Task: estimate the r2SCAN result for Fe₅IrB₂ (Amm2).
Answer: heat of formation -0.20 eV per atom

As measured, CsO2 (I4/mmm) has a formation enthalpy of -286.2 kJ/mol (298.15 K, National Bureau of Standards evaluation of measured thermochemical data).
Q: What does HSE06+D3 give for CsO2 (Immm)?
A: The heat of formation is -0.94 eV per atom.

Q: What does r2SCAN give for Hf₆BC₅ (C2/m)?
A: The heat of formation is -0.97 eV per atom.

Q: What does r2SCAN+rVV10 give for Sr₉O₇ (R3̄m)?
A: The heat of formation is -2.60 eV per atom.

Q: What does PBEsol give for Y₃AlB (Pm3̄m)?
A: The heat of formation is -0.17 eV per atom.

Q: What does HSEsol give for CrNbO₄ (chromium orthoniobate) (P1̄)?
A: The heat of formation is -2.66 eV per atom.

Q: What does r2SCAN give for Lu3Mg3Pt4Bi5 (I-4m2)?
A: The heat of formation is -0.80 eV per atom.

Task: estimate the r2SCAN result for double perovskite LiLa₂NbO₆.
Answer: heat of formation -3.32 eV per atom

Q: What does r2SCAN+rVV10 give for BiSb₂Te₃ (P3̄m1)?
A: The heat of formation is -0.16 eV per atom.

Task: estimate the r2SCAN+rVV10 result for BaPdCu (P6̄m2).
Answer: heat of formation -0.30 eV per atom

Experimentally, TlF (orthorhombic, Pbcm) has a formation enthalpy of -327 kJ/mol (298 K).
Q: What does rev-vdW-DF2 give for thallium monofluoride-I (P4/nmm)?
A: The heat of formation is -1.78 eV per atom.

Task: estimate the r2SCAN+U result for ordered Ba₀.₅Sr₀.₅MnO₃ (Fm3̄m).
Answer: heat of formation -2.44 eV per atom